Computed values

- CN5Ta2Zr4 (P3m1): r2SCAN meta-GGA crystallographic density Dx 9.223 g/cc, average nearest-neighbor distance ⟨dNN⟩ 2.274 Å, a 3.137 Å, c 17.09 Å, average of the 6 shortest interatomic distances from the Zr site 2.338 Å
- Mo2N4TaW (Pmm2): PET-MAD-S 1.6 (machine-learned potential) min. optical phonon freq. at Γ (imag. as negative) 78.24 cm⁻¹
- S4Se4TaW3 (P3m1), +0.8% biaxial strain in the (0001) plane: DFT-LDA mean density of states in a window of roughly ±0.4 eV centred on EF 0.188 states/eV per atom
- rock-salt GaN, at 10 GPa: PET-OMat-S (machine-learned potential) arithmetic mean of the Voigt and Reuss shear moduli 155.0 GPa, E_Hill 384.1 GPa, enthalpy relative to the P63/mmc phase 133.0 meV atom⁻¹ [expt.: GaN (P63mc) at ambient pressure: shear modulus 118 GPa; GaN (wurtzite, P63mc) at ambient pressure: Young's modulus 287 GPa]
- C4GeSn5 (P3m1): rVV10 crystallographic density Dx 6.208 g/cc, average nearest-neighbor distance ⟨dNN⟩ 2.275 Å, a 3.708 Å, c 16.05 Å, mean first-shell distance at the Sn site 2.251 Å
- O4SZn (I-4): PET-OMat-S (machine-learned potential) volume 15.9 Å3/atom [expt.: O4SZn (Pnma): volume 11.55 Å³/atom (diffraction)]
- AuCo3P6 (R-3m): DFT (PBE) heat of formation -0.19 eV atom⁻¹
- GeO8Si3 (C2/m), +2% uniaxial strain along [001], other dimensions held: HSE06 hybrid DFT calculated band gap 5.59 eV
- CuMg4P3 (P-6m2), at 1 GPa: r2SCAN meta-GGA mean density of states in a window of roughly ±0.2 eV centred on EF 0.299 states/eV per atom
- Br3GaIn3 (Pm-3m): DFT (PBE) crystallographic density Dx 4.942 g/cc, average nearest-neighbor distance ⟨dNN⟩ 3.017 Å, a 6.034 Å, average of the 6 shortest interatomic distances from the In site 3.017 Å
- O3PbSe (P21/m), -0.8% biaxial strain in the (001) plane: HSE06@PBE calculated direct band gap 3.926 eV [expt.: unstrained O3PbSe (P21/m): band gap 3.17 eV]
- CoFe (R-3m), at 7.5 GPa: DFT (PBE) net spin moment 2.00 μB/atom [expt.: Fe0.5Co0.5 (Pm-3m) at ambient pressure: saturation moment per atom 2.42 μB (magnetization)]
- wurtzite CdSe, +2.4% biaxial strain in the (0001) plane: PET-OMAD-S (machine-learned potential) (remark: without LO-TO splitting) highest-frequency Γ mode without LO–TO splitting 181 cm⁻¹
- BeLa2Sb2Te (P-6m2), at 1.5 GPa: rev-vdW-DF2 hole effective mass mh* harmonically averaged over directions 0.423 m0
- As2Se3, two-dimensional structure, -1.2% uniaxial strain in its plane, at right angles to a shortest lattice vector: DFT (PBE) a 3.782 Å, unit-cell edge length b 9.591 Å, average nearest-neighbor distance ⟨dNN⟩ 2.520 Å, distance between the outermost atomic planes 5.823 Å, shortest center-to-vertex distance in the Se coordination polyhedron 2.439 Å, longest Se bond length in the first coordination shell 2.829 Å
- GeSiSn3 (R3m), -3% biaxial strain in the (0001) plane: PET-OMat-S (machine-learned potential) volume 29.1 Å3/atom
- AsOsP (Pmn21): r2SCAN+D3(BJ)+SOC (remark: doubtful: it includes the strain energy of another functional's geometry) heat of formation -0.45 eV atom⁻¹
- Ba2NbO6Y (P4/mmm): MACE-MPA-0 (machine-learned potential) bulk modulus B 122 GPa
- AgCo3Nb2 (R-3m): MACE-MPA-0 (machine-learned potential) volume 14.1 Å3/atom
- Pd5Pt3 (Cmm2), -1% biaxial strain in the (001) plane: DFT (PBEsol) a 5.440 Å, unit-cell edge length b 7.693 Å, c 5.571 Å, crystallographic density Dx 15.92 g/cc, average nearest-neighbor distance ⟨dNN⟩ 2.720 Å, shortest center-to-vertex distance in the Pd coordination polyhedron 2.720 Å
- Y3Sc2InSb6 (P3m1): PET-OMAD-S (machine-learned potential) volume 27.1 Å3/atom
- Al3C5Hf3 (P63/mmc): PET-OMAD-S (machine-learned potential) volume 11.7 Å3/atom
- CdSe4V2 (Fd-3m): WC (remark: doubtful: it includes the strain energy of another functional's geometry) heat of formation -0.61 eV atom⁻¹
- Ge7Si3 (R3m), at 1 GPa: Tersoff (force field) volume 21.5 Å3/atom
- BrPZn2, two-dimensional structure, +0.75% uniaxial strain along a shortest lattice vector: HSE06@PBE calculated band gap 1.21 eV
- VMoN2 (P63/mmc), +1.6% biaxial strain in the (0001) plane: DFT (PBE) volume 9.6 Å3/atom
- AlMo6Pt (Pm-3), +1% uniaxial strain along [001]: EAM (force field) volume 16.3 Å3/atom
- Ge5N8Sn (Pm), -1.2% biaxial strain in the (001) plane: r2SCAN meta-GGA total energy per atom referenced to zero strain 3.968 meV atom⁻¹, mean in-plane stress (negative in compression) -3.650 GPa
- HgLa4Se8Zn (I-4): DFT (PBE) effective mass of electrons 0.38 m0
- Co3Mn3Pt2 (P4mm), -1% biaxial strain in the (001) plane: DFT (PBEsol) (remark: not the ground state) mean density of states in a window of roughly ±0.2 eV centred on EF 1.017 states/eV per atom, spin polarisation in the vicinity of the Fermi level -26.54 %, maximum local spin moment 3.381 μ_B
- PdTe2 (Pa-3): DFT (PBE) crystallographic density Dx 8.050 g/cc, average nearest-neighbor distance ⟨dNN⟩ 2.762 Å, a 6.682 Å, average of the 4 shortest interatomic distances from the Te site 2.820 Å [expt.: PdTe2 (CdI2 type, P-3m1): density 8.29 g/cm³ (polycrystal)]
- GaP (P63/mmc): MACE-MPA-0 (machine-learned potential) Debye temperature derived from elastic moduli 319.3 K [expt.: GaP (sphalerite, F-43m): Debye temperature 446 K]